Simulation summary

According to DFT-PBE, Sn2Pb5Si in P3m1 has a V/N of 38.6 Å³/atom. According to DFT (LDA), beta-brass (CuZn) in Pm-3m, cubic has a V/N of 12.0 Å³/atom. Experiment gives CuZn (Pm-3m) a volume of 12.77 Å³/atom (diffraction). At the DFT-PBEsol level, GaAlO3 in Pmn21, orthorhombic (-0.5% biaxial strain in the (001) plane) shows a V/N of 14.0 Å³/atom. According to DFT (LDA), InGa7Sb8 in P3m1, trigonal has a V/N of 28.5 Å³/atom. According to DFT-PBEsol, ScTaSnAs in Pmmn, orthorhombic has a V/N of 20.4 Å³/atom. According to DFT-PBEsol, Ti3Sn in Pm-3m (+1.5% uniaxial strain along [001]) has a V/N of 17.4 Å³/atom. At the DFT-PBEsol level, RuNiGe2 in P21 (-0.8% biaxial strain in the (010) plane) shows a V/N of 13.1 Å³/atom. According to PET-OMat-S (machine-learned potential), YSc2N3 in Immm has a V/N of 12.6 Å³/atom. According to PET-OMat-S (machine-learned potential), NaCl-type SnSe has a V/N of 27.8 Å³/atom. Measurements on it find a volume of 27.27 Å³/atom (diffraction). According to DFT-PBE, Sn3Se2Te in I4/mmm, tetragonal has a V/N of 29.4 Å³/atom. According to DFT-PBEsol, chalcopyrite MgSiN2 in I-42d has a V/N of 10.6 Å³/atom. At the DFT-PBEsol level, HfTi7Si8 in Pmmm, orthorhombic (-0.8% uniaxial strain along [010]) shows a V/N of 14.5 Å³/atom. According to DFT-PBEsol, HfMo2WN2 in P4mm, tetragonal has a V/N of 12.3 Å³/atom. According to DFT-PBE, SnSiO4 in Cc, monoclinic has a V/N of 21.5 Å³/atom. At the DFT-PBEsol level, MgPd6Au in P4/mmm, tetragonal (+1.5% biaxial strain in the (110) plane) shows a V/N of 15.2 Å³/atom. According to SevenNet-0 (machine-learned potential), Ga7P5As2 in R3m, rhombohedral (+1.5% biaxial strain in the (10-10) plane) has a V/N of 21.9 Å³/atom. At the DFT-PBEsol level, Mg5ZnO6 in Cmmm, orthorhombic (at 12 GPa) shows a V/N of 8.8 Å³/atom. At the SevenNet-l3i5 (machine-learned potential) level, Cd4SSeTe2 in P4/mmm, tetragonal shows a V/N of 25.7 Å³/atom. At the r2SCAN+rVV10 level, 2H-CuInO2 in P63/mmc, hexagonal (-1.2% biaxial strain in the (0001) plane) shows a V/N of 13.3 Å³/atom. Measurements on unstrained CuInO2 (R-3m) find a volume of 13.60 Å³/atom (diffraction). At the MACE-MPA-0 (machine-learned potential) level, BaSrSb4O12 in P2/m, monoclinic (-1.5% biaxial strain in the (001) plane) shows a V/N of 15.5 Å³/atom. At the WC level, anatase-type SnO2 in I41/amd shows a V/N of 13.7 Å³/atom. In the lab, SnO2 (P42/mnm) shows a volume of 11.92 Å³/atom (diffraction). According to PET-OMat-S (machine-learned potential), MoAl5 in P6322, hexagonal has a V/N of 15.4 Å³/atom. In the lab, MoAl5 (P6322) shows a volume of 15.43 Å³/atom (diffraction). According to DFT-PBE, zinc blende CuCl in F-43m, cubic (-1.5% biaxial strain in the (110) plane) has a V/N of 19.7 Å³/atom. In the lab, unstrained CuCl (F-43m) shows a volume of 19.90 Å³/atom (diffraction). According to SevenNet-l3i5 (machine-learned potential), La2CoO4 in I4/mmm, tetragonal has a V/N of 13.9 Å³/atom. As measured, La2CoO4 (Cmce) has a volume of 13.50 Å³/atom (diffraction).